Computed values

karrooite (MgTi2O5) (space group Cmcm) / Boltzmann equation in r2SCAN+U / wave-like tunneling fraction of the lattice thermal conductivity at 300 K from the Boltzmann transport equation with r2SCAN+U 6.21 % / r2SCAN+U Boltzmann-transport phonon thermal conductivity anisotropy factor (highest/lowest direction) at T = 300 K 1.14 / lowest directional κ$_L$ at 300 K (r2SCAN+U, phonon BTE) 10.22 W/m-K / r2SCAN+U BTE mode-averaged phonon linewidth normalized by frequency at 300 K 2.59 % / r2SCAN+U BTE lattice thermal conductivity κ$_{lat}$ at 300 K, averaged over x, y and z 10.90 W/m-K
sodium aurate (NaAuO$_2$) (space group Cmcm), (100) surface plane / r2SCAN+rVV10 / γ$_{surf}$ 0.41 J/m^2
Bi$_2$TeS$_2$ (space group R$\bar{3}$m) / r2SCAN+rVV10 / average volume per atom 28.9 Å³ per atom
Mn6FeRh (space group P4/mmm), (112) surface / DFT (r2SCAN) / γ$_{surf}$ 2.14 J/m^2
TaZrB$_4$ (space group P6/mmm) / DFT (r2SCAN) / average volume per atom 9.7 Å³ per atom
TmPd2Si (space group Pnma) / DFT (r2SCAN) (remark: 4f moments left out) / net magnetization 0.00 Bohr magnetons per atom
Fe$_3$Mo$_3$C (space group Fd$\bar{3}$m) / r2SCAN+DMFT at 600 K with a fixed double counting / resistivity change with the assumed scattering rate scaled by 0.1 25 % / paramagnetic DMFT electronic thermal conductivity at 600 K 18.0 W/m-K
Cu$_4$Zr$_3$Si$_2$ (space group P$\bar{6}$2m) / DFT (r2SCAN) / minimum over directions of the phonon-limited resistivity ρ at 300 K (r2SCAN, with SOC correction if any) 67.77 micro-ohm cm
Sn$_2$ThO$_6$ (space group C2/m) / Boltzmann equation in the hybrid HSE06 / κ$_C$/(κ$_P$ + κ$_C$) at 300 K (phonon BTE, HSE06) 3.10 % / highest-to-lowest directional ratio of lattice thermal conductivity κ$_l$ at 300 K obtained by solving the BTE with HSE06 1.51 / LTC in the most thermally resistive direction at 300 K from the phonon Boltzmann equation at the HSE06 level 7.44 W/m-K / average phonon linewidth as a percentage of frequency at 300 K from a BTE calculation at the HSE06 level 2.01 % / directionally averaged HSE06 κ$_L$ at 300 K 9.15 W/m-K
Re$_2$N (space group P6$_3$/mmc) / DFT (r2SCAN) / bulk modulus K 420 GPa; vs observed: bulk modulus 401 GPa (powder, experimental bulk modulus from cited work)
In$_5$Ag$_2$Mg$_4$ (space group P2/m) / DFT (r2SCAN) / average volume per atom 21.8 Å³ per atom
WMg$_2$O$_5$ (space group Cmcm) / DFT (r2SCAN) (remark: without LO-TO splitting) / maximum zone-center phonon frequency (no LO-TO splitting) 889 cm-1